compound	symmetry	case	observed	method	remark	result
Ta2GaB	R3m, #160	-	-	PBEsol	-	lowest zone-center optical phonon frequency (negative if imaginary) 109.5 cm⁻¹
CdIn2SeTe3	P1	-	-	PBEsol	-	computed band-gap energy 0.75 eV
Pt5GaP	P4/mmm, #123	-4.5% uniaxial strain along [110], other dimensions held	-	HSE06	-	computed band-gap energy 0.00 eV
Ga3AlP3N	Pm, #6	-	-	PBEsol	-	bulk modulus B 100 GPa
Ga3BAs4	P-4m2, #115	on the lattice of Ga3BP4	-	HSE06	-	computed E_g (direct) 0.945 eV
KLiBe2P2	P-3m1	-	-	r²SCAN	-	formation enthalpy -0.61 eV/atom
InSbS3	C2/m, #12	-	-	v2-sregTM	-	hole effective mass (harmonic mean over directions) 0.806 mₑ
Cs2K3NaH4F2	C2	+1% biaxial strain in the (001) plane	-	r2SCAN+SOC	-	E_strained − E_unstrained 0.433 meV per atom; average in-plane stress (tensile positive) 0.294 GPa
Li2BaSiO4	I-42m	-	-	TASK	doubtful	m_e* 1.01 mₑ
BaSrFe2O6	Fm-3m, #225	-	-	r²SCAN	-	net magnetization 0.80 μ_B/atom
Sr3AlPO3	P63/mmc, #194	-	-	PBEsol	doubtful	hole effective mass (harmonic mean over directions) 1.032 mₑ
CaY2Cu	P4/mmm, #123	-	-	HSE06	-	electronic DOS in a window of about ±0.2 eV centered on the Fermi energy 0.632 states/eV per atom; average v_F 3.527 10⁵ m/s
CaWO4	I41/a	+2% uniaxial strain along [001], other dimensions held	-	MACE-MPA-0 (machine-learned potential)	-	E_strained − E_unstrained 1.772 meV per atom; uniaxial stress σ (positive in tension) 2.080 GPa
V3RuN	Pm-3m, #221	-	-	r²SCAN	-	lowest zone-center optical phonon frequency (negative if imaginary) 108.1 cm⁻¹
MnCN2	P-6m2, #187	-	-	r²SCAN	-	isotropic aggregate V_S 3.017 km s⁻¹; θ_D^el 449.0 K
AgPO3	C2/m, #12	-	AgPO3 (P21/c): volume = 13.24 Å³/atom (293 K, diffraction)	PBEsol	-	atomic volume 10.8 Å^3/atom